Calculated properties

GGA-PBEsol run on B1 lanthanum monosulfide finished: electronic density of states near the Fermi level (within about 0.2 eV) = 0.540 states/eV per atom, mean Fermi velocity ⟨v_F⟩ = 7.327 10⁵ m/s, Hill shear modulus = 43.05 GPa, isotropic Young's modulus in the Voigt–Reuss–Hill (VRH) scheme = 111.5 GPa, C11 = 221.7 GPa, C12 = 24.74 GPa
PET-OMAD-S (machine-learned potential) run on YTaAg3Ga3 (space group P-4m2), +1% biaxial strain in the (110) plane finished: energy relative to the unstrained structure = 1.808 meV atom⁻¹, mean in-plane stress (negative in compression) = 1.579 GPa
GGA-PBE run on Dy6Ni13Zn4 (space group Im-3m) finished: average volume per atom = 16 Å³/atom
r2SCAN+D3(BJ) run on ScB5P6 (space group Amm2) (remark: doubtful: it includes the strain energy of another functional's geometry) finished: ΔH_f = 0.1 eV/atom
GGA-PBEsol run on Fe3CoS2Se2 (space group Pm, #6), -1% uniaxial strain along [100] finished: maximum first-shell Co–neighbour separation r_max = 2.590 Å, mean ε_trans = 0.284 %
GGA-PBE run on CuNb2MoCo8 (space group P-4m2, #115), on the lattice of TiNb2MoCo8 (remark: doubtful) finished: net magnetization = 0.8 μ_B/atom
r2SCAN+D3(BJ) run on NaP2SbSe6 (space group C2, #5) finished: mass per unit volume = 4.265 g/cm³, mean nearest-neighbor separation = 2.332 Å, a = 6.661 Å, lattice constant b = 11.65 Å, cell parameter along the c axis = 7.157 Å, ∠(a, c) of the conventional cell = 107.4 °
rev-vdW-DF2 run on tantalum phosphide (space group I4_1md, #109) finished: average volume per atom = 16 Å³/atom
PBEsol+SOC run on TaTiC2 (space group P-6m2, #187), at 3 GPa finished: DOS at E_F = 0.435 states/eV per atom, mean Fermi velocity ⟨v_F⟩ = 5.213 10⁵ m/s
HSE06 run on R8 silicon (space group R-3, #148) (remark: doubtful: the gap is so narrow that the bands may be crossed or inverted) finished: computed band gap = 0.1 eV [lab value: Si (diamond cubic, Fd-3m): band gap 1.1 eV]
WC run on 2H-WSSe finished: computed band gap = 0.8 eV [lab value: WSSe (P3m1): optical gap 1.9 eV (film, 1 layer, 0 K, photoluminescence)]
SevenNet-l3i5 (machine-learned potential) run on Ni3Zn3GaSb (space group Amm2) finished: lowest optical phonon frequency at Γ (imaginary shown as negative) = 41.88 cm-1
MS2 run on Mg2ZnSe2S (space group Cmc21), on the lattice of Mg2CdSe2S finished: computed minimum direct band gap = 2.708 eV
r²SCAN run on Cd2HgZnS4 (space group P3m1), +0.8% biaxial strain in the (0001) plane finished: directionally averaged hole effective mass (harmonic mean) = 0.342 m_0, energy relative to the unstrained structure = 0.770 meV atom⁻¹, mean in-plane stress (negative in compression) = 0.767 GPa
PET-OMat-S+D3(BJ) (machine-learned potential) run on VSnS4 (space group P3m1, #156), +0.5% biaxial strain in the (0001) plane finished: average volume per atom = 20 Å³/atom
LDA run on W (space group Im-3m) finished: electronic density of states near the Fermi level (within about 0.2 eV) = 0.466 states/eV per atom, mean Fermi velocity ⟨v_F⟩ = 8.495 10⁵ m/s
GGA-PBEsol run on manganese (space group Im-3m, #229), at 6 GPa finished: average volume per atom = 10 Å³/atom [lab value: Mn (I-43m) at ambient pressure: volume 12.21 Å³/atom (298 K, diffraction)]
GGA-PBE run on Ba2OBr2 (space group Cmmm, #65) finished: computed band gap = 3.1 eV
GGA-PBEsol run on Ag2Co7Sn3 (space group P3m1, #156) finished: average volume per atom = 14 Å³/atom
GGA-PBE run on V4HfCN4 (space group R3m, #160) finished: electronic density of states near the Fermi level (within about 0.2 eV) = 0.665 states/eV per atom
r²SCAN run on Ta5Nb (space group P2/m, #10), +1.5% biaxial strain in the (001) plane finished: a = 2.908 Å, lattice constant b = 4.748 Å, cell parameter along the c axis = 7.971 Å, mass per unit volume = 15.05 g/cm³, mean nearest-neighbor separation = 2.815 Å, distance from niobium to the closest atom in its first coordination shell = 2.816 Å
LDA run on Co3Pt2Ni3 (space group P-4m2, #115), -0.8% biaxial strain in the (001) plane finished: average volume per atom = 11 Å³/atom
GGA-PBE run on TiBrCl (space group P4/nmm, #129) (remark: doubtful) finished: conduction-band effective mass = 1.14 m_0
GFN1-xTB (tight binding) run on RuCo3Si8 (space group C2/m, #12), at 10 GPa finished: average volume per atom = 14 Å³/atom
GGA-PBE run on anatase titanium dioxide (space group I4_1/amd, #141), +1% uniaxial strain along [110] finished: a = 3.815 Å, cell parameter along the c axis = 9.669 Å, mass per unit volume = 3.771 g/cm³, mean nearest-neighbor separation = 1.952 Å, distance from oxygen to the closest atom in its first coordination shell = 1.952 Å, maximum first-shell O–neighbour separation r_max = 2.001 Å [lab value: unstrained TiO2 (anatase, I41/amd): a = 3.785, c = 9.514 Å, density 3.84 g/cm³ (theoretical density)]
LDA run on Ga4TeSe2S (space group P3m1) finished: directionally averaged hole effective mass (harmonic mean) = 0.184 m_0
PET-MAD-S 1.6 (machine-learned potential) run on SnSi2O6 (space group C2, #5) finished: average volume per atom = 14 Å³/atom
PET-OMat-S (machine-learned potential) run on YGaAl2N4 (space group Cm, #8) finished: ΔH_f = -1.1 eV/atom
GGA-PBEsol run on ferroelectric sodium nitrite, +1.6% uniaxial strain along [010] finished: a = 3.540 Å, lattice constant b = 5.507 Å, cell parameter along the c axis = 5.517 Å, mass per unit volume = 2.131 g/cm³, mean nearest-neighbor separation = 1.570 Å, distance from nitrogen to the closest atom in its first coordination shell = 1.263 Å [lab value: NaNO2 (Imm2): a = 3.665, b = 5.358, c = 5.67 Å (diffraction, on the paper's own axes); unstrained NaNO2 (orthorhombic, Imm2): density 2.16 g/cm³]
GGA-PBEsol run on Zr3CN2 (space group P-3m1), -2% biaxial strain in the (0001) plane finished: average volume per atom = 12 Å³/atom
HSE06 run on olivine-type lithium cobalt phosphate finished: computed band gap = 4.7 eV [lab value: optical gap 4.6 eV (powder, main absorption edge in diffuse reflectance)]
MACE-MPA-0 (machine-learned potential) run on Sn2C3Si3 (space group P3m1, #156), at 2 GPa finished: average volume per atom = 16 Å³/atom